DFT results

compound & space group & case & functional & calculated VBM–CBM gap [eV] & experimental value \\
\hline
Mo2S3Se & P21/m & +2.4% biaxial strain in the (001) plane & HSE06@PBE & 0.98 & Mo2S3Se (alloy, P63/mmc): optical gap = 1.79 eV (1 layer, photoluminescence) \\